DFT results

According to AMSET in r2SCAN with spin-orbit coupling, calcium gallate (P21/m) (temperature: 300, carriers: electrons, doping: 19) has a mobility of electrons at 300 K by AMSET of 134 cm²/(V s), a Seebeck coefficient with 10¹⁹ electrons per cm³ at 300 K by AMSET of -141 μV/K and a peak power factor with electrons at 300 K by AMSET of 3.4 μW/(cm K²).

According to r²SCAN, Li2ZnGa (F-43m) has a volume of 14.2 Å³ per atom.

According to HSE06, ordered Hf0.5Zr0.5O2 (I-4m2) has a calculated least direct gap of 5.94 eV.

At the r2SCAN+rVV10 level, the (102) surface of BeAl2SiN4 (I-4) shows a surface energy of 2.81 J/m².

At the Eliashberg theory (on r2SCAN's linear response, with PBEsol's spin-orbit correction) level, TaSi2P4 (R3m) (spin-orbit: if heavy) shows a coherence length without defects in r2SCAN, with any correction for spin-orbit coupling of 40 nm, a spread of the superconducting gap over the Fermi surface in r2SCAN, with any correction for spin-orbit coupling of 89 % and a product of λ and the phonons' mean square energy in r2SCAN, with any correction for spin-orbit coupling of 330 meV².

According to evGW0, orthorhombic zinc germanium nitride has a calculated band gap of 3.66 eV. Measurements on it find a band gap of 3.3 eV (approximate value).

According to r2SCAN+rVV10, bismuth pyrotitanate (P212121) has a bulk modulus of 130 GPa.

At the r2SCAN+rVV10 level, silver diphosphide (P21/c) shows a volume of 18.6 Å³ per atom. In the lab, it shows a volume of 18.76 Å³/atom (diffraction).

At the r2SCAN+U level, natrotantite (Na2Ta4O11) shows a shear modulus of 57.9 GPa and a Young's modulus of 156 GPa.

According to the Boltzmann equation for a metal (r2SCAN, scaled by Ziman's formula, with PBEsol's spin-orbit correction), Sc2SbTe (P4/mmm) (spin-orbit: if heavy) has a phonon-limited resistivity at 77 K by Ziman's formula in r2SCAN, with any correction for spin-orbit coupling of 4.12 μΩ cm.

According to r2SCAN0, lutetium pyrosilicate (P-31m) has a net moment of 0.00 μB per atom.

At the full matrix elements in PBEsol, on HSE06's bands level, BeSiSb2 (I-42d) (carriers: holes) shows a hole mobility from full matrix elements of 1600 cm²/(V s).